Simulation summary

We ran r2SCAN+rVV10 on KMgI$_{3}$ (P6$_{3}$/mmc, No. 194) and found that its ΔE$_{f}$ is -1.4 eV per atom.

We ran DFT (r2SCAN) on Ba$_{7}$Ta$_{6}$S$_{21}$ (C2/c, No. 15) and found that its ΔE$_{f}$ is -1.8 eV per atom.

We ran r2SCANh on BaPa$_{2}$O$_{6}$ (P$\bar{3}$m1, No. 164) and found that its ΔE$_{f}$ is -3.8 eV per atom.

When HSi2O3Br (P1) is calculated with rev-vdW-DF2, the ΔE$_{f}$ is -2.0 eV per atom.

When TlPdSb$_{2}$O$_{8}$ (Immm, No. 71) is calculated with DFT (r2SCAN), the ΔE$_{f}$ is -1.1 eV per atom.

When Zn$_{2}$AlPN$_{4}$ (I$\bar{4}$2m, No. 121) is calculated with r2SCANh, the ΔE$_{f}$ is -0.8 eV per atom.

When TlAgV$_{2}$O$_{6}$ (C2/c, No. 15) is calculated with DFT (PBE), the ΔE$_{f}$ is -1.8 eV per atom.

When LiOH·2H$_{2}$O (P4mm, No. 99) is calculated with r2SCAN+D4, the ΔE$_{f}$ is -1.2 eV per atom.

We ran r2SCAN+rVV10 on RbY$_{2}$SbS$_{5}$ (P2$_{1}$/c, No. 14) and found that its ΔE$_{f}$ is -1.7 eV per atom.

When orthorhombic CsSnBr3 (Pnma) is calculated with r2SCAN+rVV10, the ΔE$_{f}$ is -1.4 eV per atom.

When SrMgSe$_{2}$ (R$\bar{3}$m, No. 166) is calculated with DFT (r2SCAN), the ΔE$_{f}$ is -1.9 eV per atom.

When LuPt$_{2}$Si$_{2}$ (C2/m, No. 12) is calculated with DFT (r2SCAN), the ΔE$_{f}$ is -1.1 eV per atom.

We ran r2SCAN+rVV10 on Cu$_{2}$InS$_{3}$ (Cc, No. 9) and found that its ΔE$_{f}$ is -0.5 eV per atom.

When ordered Na$_{0.5}$Li$_{0.5}$F (R$\bar{3}$m, No. 166) is calculated with DFT (r2SCAN), the ΔE$_{f}$ is -3.0 eV per atom.

We ran r2SCAN+U on La2MgVO6 (P21/c) and found that its ΔE$_{f}$ is -3.3 eV per atom.

When Ba2HoWO6 (I4/mmm) is calculated with r2SCAN+U, the ΔE$_{f}$ is -3.2 eV per atom.

We ran DFT (r2SCAN) on LiOH (P4/nmm, No. 129) and found that its ΔE$_{f}$ is -1.6 eV per atom. As measured, LiOH (P4/nmm) has a formation enthalpy of -487.2 kJ/mol (tetragonal, 298 K).

When ordered Ba$_{0.25}$Sr$_{0.75}$S (Pm$\bar{3}$m, No. 221) is calculated with r2SCANh, the ΔE$_{f}$ is -2.5 eV per atom.

We ran r2SCAN+U on ScW2O6 (Pc) and found that its ΔE$_{f}$ is -2.6 eV per atom.

When sodium bromate (No. 198) is calculated with DFT (PBE), the ΔE$_{f}$ is -0.6 eV per atom. Experiment gives it a formation enthalpy of -334.1 kJ/mol (298.15 K, National Bureau of Standards evaluation of thermochemical measurements).

We ran DFT (r2SCAN) on Rb$_{2}$KAgO$_{2}$ (Ibam, No. 72) and found that its ΔE$_{f}$ is -1.0 eV per atom.

When ZnSc$_{2}$S$_{4}$ (Fd$\bar{3}$m, No. 227) is calculated with hybrid DFT (HSE06), the ΔE$_{f}$ is -1.8 eV per atom.

We ran DFT (r2SCAN) on CuVO4 (C2/c) and found that its ΔE$_{f}$ is -1.6 eV per atom.

When (Se$_{8}$)(SI$_{2}$)$_{2}$ (P1, No. 1) is calculated with r2SCAN+rVV10, the ΔE$_{f}$ is 0.1 eV per atom.

When RbMnF$_{4}$ (C2/c, No. 15) is calculated with DFT (r2SCAN), the ΔE$_{f}$ is -3.0 eV per atom.

We ran DFT (PBEsol) on PbNbS3 (Pc) and found that its ΔE$_{f}$ is -0.9 eV per atom.

When TiFe$_{5}$Al$_{2}$ (I4$_{1}$/amd, No. 141) is calculated with DFT (r2SCAN), the ΔE$_{f}$ is -0.2 eV per atom.

We ran DFT (r2SCAN) on Na$_{2}$Fe$_{3}$O$_{4}$N (P2$_{1}$, No. 4) and found that its ΔE$_{f}$ is -1.4 eV per atom.

We ran DFT (r2SCAN) on ThRh$_{3}$B (Pm$\bar{3}$m, No. 221) and found that its ΔE$_{f}$ is -0.9 eV per atom.

We ran DFT (PBE) on VF$_{3}$ (R$\bar{3}$c, No. 167) and found that its ΔE$_{f}$ is -2.9 eV per atom. When it is measured, the formation enthalpy is -1263 kJ/mol, or -3.272 eV/atom (quoted experimental enthalpy).

We ran DFT (PBE) on NaMoO$_{3}$ (Pm$\bar{3}$m, No. 221) and found that its ΔE$_{f}$ is -2.0 eV per atom.

We ran r2SCAN+U on CoFe2O4 (R3m) and found that its ΔE$_{f}$ is -1.6 eV per atom. Measurements on CoFe2O4 (cubic, Fd-3m) find a formation enthalpy of -1088.7 kJ/mol (298 K).